Computed values

| crystal | symmetry | case | experimental value | method | remark | result |
|---|---|---|---|---|---|---|
| BiAs3 | R-3m | neutral As vacancy, simulation box of 32 atoms | - | DFT-PBEsol | - | greatest distance moved by any host atom 1.427 angstrom |
| Ba2PtCu(11-20) surface | R3m | 8.9 Å thick | - | DFT-r2SCAN | - | work function 2.50 eV |
| Zr4CoPt | I422 | (100) surface, 13.0 Å film | - | DFT (LDA) | - | calculated energy band gap 0.00 eV |
| Hf5MnRh4 | P4/mmm | (110) surface, 9.0 Å film | - | r2SCAN+rVV10 | doubtful | N(E) within ~0.2 eV of EF 0.528 states/eV per atom |
| B2 ScAg(1 1 0) surface | Pm-3m | 7.2 Å thick | - | DFT-r2SCAN | - | work function 3.59 eV |
| CaSnN2 | R-3m | - | band gap 2.3 eV (UV-vis diffuse reflectance) | DD-r2SCANH | - | calculated energy band gap 3.02 eV |
| Lu3ScH4O4Se4 | Cm | - | - | DFT-r2SCAN | - | me* 1.54 m_e |
| WCr4Ga | F-43m | Mo-on-Cr substitution, 1/16 substitution | - | DFT-PBEsol | - | substitution energy E_sub 0.62 eV |